Simulation summary

Crystal  Symmetry  System  Theory  Remark  Result  experiment
BaRhTeO6  -  slab model of the (11-20) surface, with a thickness of about 8 Å, orientation given in the ordered crystal's own axes  HSE06 hybrid DFT  -  density of states within about 0.2 eV of the Fermi level 0.202 states/eV per atom; spin polarisation near the Fermi level -100 %; largest spin moment on one atom 0.614 μB  -
(100)-oriented La2Rh2In surface  P4/mbm  7.6 Å thick film  DFT (PBEsol)  -  surface energy 1.10 J/m²  -
Re2S3Te  P-1  Cl-for-S substitution (ClS) (site 2 of 3), 1/18 substitution  MACE-MPA-0+D3(BJ) (machine-learned potential)  -  substitution energy 1.02 eV  -
HfZrTi2Cu4Si8  I4mm  -  r2SCAN meta-GGA  -  density 6.076 g/cm³; mean distance to the nearest neighbour 2.504 Å; lattice constant a 5.127 Å; lattice constant c 17.55 Å; mean distance from Zr to its 12 nearest neighbours 2.859 Å; mean distance from Hf to its 12 nearest neighbours 2.856 Å  -
CsCl-type NpAs  Pm-3m  neutral vacancy on the Np sublattice (VNp), cell size N_atoms = 32  DFT-LDA  -  density of states within about 0.4 eV of the Fermi level 2.576 states/eV per atom; spin polarisation near the Fermi level 86.74 %; net spin moment of the cell 55.11 μB; largest spin moment on one atom 3.362 μB  -
PbCdSn2Se4  P-1  In substituting for Pb, 1 in 4  PET-OMAD-S (machine-learned potential)  -  substitution energy 0.17 eV  -
(110)-oriented Rh2ZnB surface  Cmcm  8.4 Å thick film  HISS  -  density of states within about 0.2 eV of the Fermi level 0.244 states/eV per atom  -
ZnPbF6  R-3  -  DFT (PBEsol)  -  volume 14.3 Å³ per atom  volume = 13.86 Å³/atom (diffraction)
ZrPdAg  I4mm  -  DFT (PBEsol)  -  elastic constant C13 106.7 GPa; elastic constant C33 253.0 GPa; elastic constant C44 63.00 GPa; Poisson's ratio (Hill average) 0.350  -
Ta2Ru3Rh3  Pm  -  HSEsol  -  volume 14.0 Å³ per atom  -
Cs3Rb2CuBiSb  R3m  -  r2SCAN meta-GGA  -  shear modulus (Hill average) 6.55 GPa; Young's modulus (Hill average) 17.06 GPa; energy of mixing from Cs3Rb2CuSb2 and Cs3Rb2CuBi2 in the R-3m structure 0.406 meV/atom; Poisson's ratio (Hill average) 0.302; longitudinal speed of sound in a polycrystal 2.236 km/s; transverse speed of sound in a polycrystal 1.191 km/s  -
Nb5Te4  I4/m  Mo-for-Nb substitution (MoNb) (12-fold site), 1/15 substitution  DFT (PBEsol)  doubtful: it relaxed to a cell whose proportions differ from the given one's by over 8%  substitution energy 0.90 eV  -
(100)-oriented K2NaCdF6 surface  I4/m  6.0 Å thick film  HSE06 hybrid DFT  doubtful: it includes the strain energy of another functional's geometry  surface energy 0.32 J/m²  -
(100)-oriented CdVO3 surface  Pnma  21.4 Å thick film  r2SCAN+D3(BJ)  -  ionization potential 3.99 eV  -
RuB  P-6m2  Ag substituting for Ru, 1 in 18  r2SCAN+rVV10  -  density of states within about 0.4 eV of the Fermi level 0.327 states/eV per atom  -
(100)-oriented Li2BaAs2 surface  I4/mmm  9.0 Å thick film  TM  -  electron affinity 2.51 eV  -